Computed values

Ge2As2Te5 (space group P-3m1, No. 164), uniaxial [11-20] strain of +1.5%; rev-vdW-DF2; volume 28 Å³/atom
calcite-type chromium borate, spin-polarized, FM; GGA-PBEsol; volume 9 Å³/atom; vs experiment: CrBO3 (R-3c): volume 8.59 Å³/atom (diffraction)